Calculated properties

compound, space group, case, theory, remark, result, experiment
Co2Pt, P-3m1, +1% biaxial strain in the (0001) plane, PBEsol, -, net magnetization 1.24 μ_B/atom, -
tetragonal C5H12O4, No. 82, at 2 GPa, r2SCAN+D3(BJ), -, hole effective mass (harmonic mean over directions) 2.400 m_0, -
SmPt2Zn2, P4/mmm, +0.8% biaxial strain in the (110) plane, HSE06, -, average DOS within approximately ±0.2 eV of the Fermi level 0.704 states/eV per atom; spin polarization around the Fermi energy 53.99 %, -
monoclinic HfTaNb2S8 (hafnium tantalum niobium sulfide), No. 12, -, r2SCAN+D3(BJ), -, average DOS within approximately ±0.4 eV of the Fermi level 0.356 states/eV per atom, -
orthorhombic Sc4Sb3Se, No. 25, -, PET-OMat-S (machine-learned potential), without LO-TO splitting, maximum zone-center phonon frequency (no LO-TO splitting) 270 1/cm, -
VMo8, I4/mmm, -, r2SCAN+SOC, -, average volume per atom 15.4 A^3/atom, -
orthorhombic NaAgIn2Se4 (sodium silver indium selenide), No. 40, -, PBEsol, -, density 4.901 g/cm3; average nearest-neighbor distance ⟨dNN⟩ 2.582 Å; a-axis length 8.572 Å; length of lattice vector b 8.834 Å; lattice constant c 12.11 Å, -
trigonal SbS, No. 164, -, LDA, -, E_f -0.25 eV per atom, -
B2 TiPt, -, -, GAM, -, E_f -0.59 eV per atom, -
monoclinic As2Sb2Se3Te3, No. 10, -, LDA, doubtful: the gap is so narrow that the bands may be crossed or inverted, computed smallest valence-to-conduction band gap at the same k-point 0.083 eV, -
monoclinic C6FI2N3O6, No. 5, at 2 GPa, optB88-vdW, -, computed band gap Eg 1.47 eV, -
tetragonal ZrVNi2Si4 (zirconium vanadium nickel silicide), No. 99, -, HSE06, -, average DOS within approximately ±0.2 eV of the Fermi level 0.240 states/eV per atom; spin polarization around the Fermi energy 1.29 %; maximum atom-resolved spin moment 0.473 μB, -
rhombohedral Hf-Re-Mn compound Hf2ReMn3, No. 166, -, LDA, -, average DOS within approximately ±0.2 eV of the Fermi level 0.997 states/eV per atom; spin polarization around the Fermi energy 27.33 %; maximum atom-resolved spin moment 0.991 μB, -
monoclinic HfWSe4 (hafnium tungsten selenide), No. 10, -, rVV10, -, E_f -0.68 eV per atom, -
Ti4SnS10, C2/m, +2.4% biaxial strain in the (001) plane, r2SCAN+D3(BJ), -, energy relative to the unstrained structure 6.246 meV atom⁻¹; average in-plane stress (tensile positive) 2.172 GPa, -
cubic Ta-V-W compound TaVW2, No. 225, -, HSEsol, -, average DOS within approximately ±0.2 eV of the Fermi level 0.666 states/eV per atom; average Fermi velocity 7.038 10⁵ m/s, -
cubic Sc3In, -, -, r2SCAN, -, density 4.473 g/cm3; average nearest-neighbor distance ⟨dNN⟩ 3.200 Å; a-axis length 4.525 Å; mean In-site bond distance (CN = 12) 3.200 Å, "a = 4.46 Å; Sc3In (hexagonal, P63/mmc): density 4.38 g/cm³"
tetragonal Mg3La4Ge (magnesium lanthanum germanide), No. 123, -, PET-OMAD-S (machine-learned potential), -, average volume per atom 28.6 A^3/atom, -
rock-salt ZnPo, -, -, LDA, -, aggregate shear-wave velocity VS 1.549 km s⁻¹; elastic-constant Debye temperature TD 178.4 K, -
monoclinic CsScH2P2O8, No. 14, "+4.5% uniaxial strain along [100], other dimensions held", r2SCAN, -, lowest optical-branch frequency at the BZ center (negative for an imaginary mode) 32.40 1/cm; ε∞ (isotropic average) 2.672; zero-frequency electronic refractive index (directional average) 1.635, -
rhombohedral HfOI2, No. 160, at 1 GPa, PBE0, -, computed smallest valence-to-conduction band gap at the same k-point 2.491 eV; median of the optical transition energies 6.772 eV, -
tetragonal Zr-Sn compound Zr3Sn, No. 82, -, BEEF-vdW, -, average DOS within approximately ±0.4 eV of the Fermi level 1.093 states/eV per atom, -
hexagonal Cr-Sn compound CrSn2, No. 180, -, TASK, -, average DOS within approximately ±0.2 eV of the Fermi level 0.473 states/eV per atom; spin polarization around the Fermi energy 16.10 %; maximum atom-resolved spin moment 4.178 μB, -
monoclinic C2H4N2O2, No. 14, -, r2SCAN+D3(BJ), -, hole effective mass (harmonic mean over directions) 2.655 m_0, -